DFT results

compound, space group, system, experiment, theory, remark, result
Mg₂Zn₄S₅Te, "P3, #143", -, -, r2SCAN+SOC, -, average volume per atom 22 Å³ per atom
Ti₃RhAl₃Sn₂ intermetallic, "P-62m, #189", -, -, DFT-PBEsol, -, min. optical phonon freq. at Γ (imag. as negative) 58.63 cm-1
zirconium titanium platinum silicide (ZrTiPt₂Si₂), "P-4m2, #115", "-2.4% biaxial strain in (100), no Poisson relaxation", -, DFT-r2SCAN, -, average nearest-neighbour interatomic distance 2.526 Å; shortest Pt–X distance (X in the first shell) 2.491 Å; longest Pt bond length in the first coordination shell 2.614 Å
BaMg₃ intermetallic, "P6₃/mmc, #194", -, -, DFT-PBEsol, -, E_form 0.0 eV/atom
CrB-type YGe, -, "(001) biaxial strain, ε = +1.6%", -, HSEsol, -, average volume per atom 23 Å³ per atom
ordered Hf₀.₇₅Zr₀.₂₅Cl₂, "R3m, #160", -, -, PET-OMat-S+D3(BJ) (machine-learned potential), -, average volume per atom 21 Å³ per atom
SiSSe, "Ima2, #46", -, -, rev-vdW-DF2, -, average volume per atom 26 Å³ per atom
cinnabar-type mercury(II) selenide, -, "+3% biaxial strain in (11-20), no Poisson relaxation", "unstrained HgSe (F-43m): highest zone-centre phonon = 133 cm⁻¹ (90 K, Raman scattering)", MACE-MPA-0+D3(BJ) (machine-learned potential), without LO-TO splitting, highest Γ-point phonon frequency 208 cm-1